Computed values

C3H6N10O3 in P1, pressure: 2 GPa by r²SCAN+D3(BJ) -> mean atomic volume 9 Å³ per atom [experimental value: C3H6N10O3 (P1) at ambient pressure: volume = 9.53 Å³/atom (296 K, diffraction)]
Al3CuCo3Ag in P4mm by DFT-HSE06 (remark: doubtful: it includes the strain energy of another functional's geometry) -> E_f -0.1 eV atom⁻¹